Simulation summary

Q: What does DFT (PBE) give for PdAg3Co2Sn2 (Pm, monoclinic)?
A: The formation energy is 0.09 eV per atom.

Q: What does DFT (PBEsol) give for ZnAl2 (P-3m1, trigonal) (remark: doubtful: the k-mesh, or the interpolation on it, may be too coarse)?
A: The lowest optical phonon at the zone centre (negative if imaginary) is 92.70 cm⁻¹.

Q: What does DFT (r2SCAN) give for ordered Ba0.5Sr0.5ZrO3 (P4/mmm, tetragonal)?
A: The formation energy is -3.62 eV per atom.

Q: What does DFT (r2SCAN) give for RuCu (P-6m2, hexagonal)?
A: The formation energy is 0.34 eV per atom.

Task: estimate the DFT-LDA result for Ca3W2O9 (R-3c).
Answer: density 6.368 g/cm³, mean distance to the nearest neighbour 2.005 Å, lattice constant a 9.388 Å, lattice constant c 12.95 Å and mean distance from the Ca site to its 12 nearest neighbours 2.695 Å

Q: What does DFT-LDA give for ε-FeSi (P213)?
A: The volume is 10.5 Å³ per atom.

Q: What does DFT (PBE) give for La2Y2Si3 (P-6m2, hexagonal) (pressurized to 1.5 GPa)?
A: The density of states within about 0.2 eV of the Fermi level is 1.026 states/eV per atom.

Q: What does hybrid DFT (HSE06) give for Cu4OS (P-43m, cubic) (uniaxial strain ε = +1% along [111])?
A: The calculated smallest direct gap is 2.389 eV.

Q: What does MACE-MPA-0+D3(BJ) (machine-learned potential) give for HfTeO4 (Cmmm, orthorhombic)?
A: The lowest optical phonon at the zone centre (negative if imaginary) is -214.5 cm⁻¹.

Q: What does DFT (PBEsol) give for cubic PbTiO3 (Pm-3m)?
A: The hole mass (harmonic mean over directions) is 0.416 m_e.

Task: estimate the DFT-LDA result for ordered NbS0.25Se1.75 (P3m1, trigonal) (-3% (0001) biaxial strain, out-of-plane dimension fixed).
Answer: density of states within about 0.4 eV of the Fermi level 0.672 states/eV per atom

Task: estimate the DFT (PBE) result for ordered Sn0.125Si0.375Ge0.5 (Pmm2, orthorhombic) (+1% (001) biaxial strain).
Answer: energy relative to the unstrained cell 1.724 meV/atom and mean in-plane stress, positive in tension 1.189 GPa

Task: estimate the rigid-ion Morse (force field) result for MgGeO3 (I4/mcm, tetragonal) (pressurized to 2.5 GPa).
Answer: volume 9.7 Å³ per atom
In the lab, MgGeO3 (C2/c) at ambient pressure shows a volume of 10.88 Å³/atom (293 K, diffraction).

Task: estimate the EAM (force field) result for Al.
Answer: shear modulus (Hill average) 25.66 GPa, Young's modulus (Hill average) 69.08 GPa, elastic constant C11 104.6 GPa, elastic constant C12 59.97 GPa, elastic constant C44 28.15 GPa and Poisson's ratio (Hill average) 0.346
Experiment gives it a shear modulus of 25.5 GPa (fcc), a Young's modulus of 68.9 GPa (fcc), a C11 of 108 GPa (fcc), a C12 of 60.9 GPa (fcc, single crystal, 298 K), a C44 of 28.34 GPa (single crystal, 300 K) and a Poisson's ratio of 0.33 (cast).

Q: What does DFT (PBEsol) give for anduoite (RuAs2)?
A: The longest distance from Ru to its first shell of neighbours is 2.469 Å.

Q: What does AM05 give for Ru5Ni3 (Pmm2, orthorhombic) (-3.6% (001) biaxial strain)?
A: The density of states within about 0.2 eV of the Fermi level is 1.134 states/eV per atom.